- orthorhombic NaTbO2 (space group Imma): DFT-r2SCAN net magnetic moment μ 1.50 Bohr magnetons per atom
- orthorhombic iron disilicide, at 6 GPa: DFT-HSE06 calculated smallest direct gap 1.845 eV, hole effective mass (harmonic mean over directions) 0.270 mₑ; vs expt.: FeSi2 (Cmce) at ambient pressure: smallest direct gap 0.83 eV, hole mass 0.9 m_e (multi-band fit to Udono's measured conductivity)
- tetragonal Hf3V2C3N2 (space group I4/mmm): DFT-r2SCAN mean atomic volume 10.9 Å^3/atom
- tetragonal Pt5CuP (space group P4/mmm), +0.75% biaxial strain in the (001) plane: DFT-HSE06 average DOS within approximately ±0.2 eV of the Fermi level 0.525 states/eV per atom
- triclinic C14H14B2N2O12Pt (space group P-1), at 1.5 GPa: HSE06+D3(BJ) calculated bandgap 2.82 eV
- Fe-langasite Sr3Fe3Si2SbO14, spins parallel: DFT-PBEsol mean atomic volume 13.4 Å^3/atom
- Zn2Hg2SeTe3 (space group P3m1), on the lattice of Cd2Hg2SeTe3: DFT-HSE06 calculated bandgap 0.25 eV
- orthorhombic PdAu4 (space group Immm): EAM (force field) lowest ω_opt(Γ) (< 0 if imaginary) 43.25 1/cm
- cubic PuRu3C (space group Pm-3m): MS-PBEl net magnetic moment μ 0.76 Bohr magnetons per atom
- tetragonal Sr2ZnBN3 (space group P4/mmm): MACE-MPA-0 (machine-learned potential) Hill-averaged shear modulus GH 11.61 GPa, VRH Young's modulus 33.34 GPa, stiffness matrix element C11 152.8 GPa, stiffness matrix element C12 31.27 GPa, stiffness matrix element C13 71.97 GPa, stiffness matrix element C33 117.5 GPa
- monoclinic Fe2Ni3Pd4 (space group C2/m): PET-OMat-S (machine-learned potential) mean atomic volume 13.2 Å^3/atom
- cubic Nb6AlSn (space group Pm-3): SCAN average DOS within approximately ±0.2 eV of the Fermi level 1.325 states/eV per atom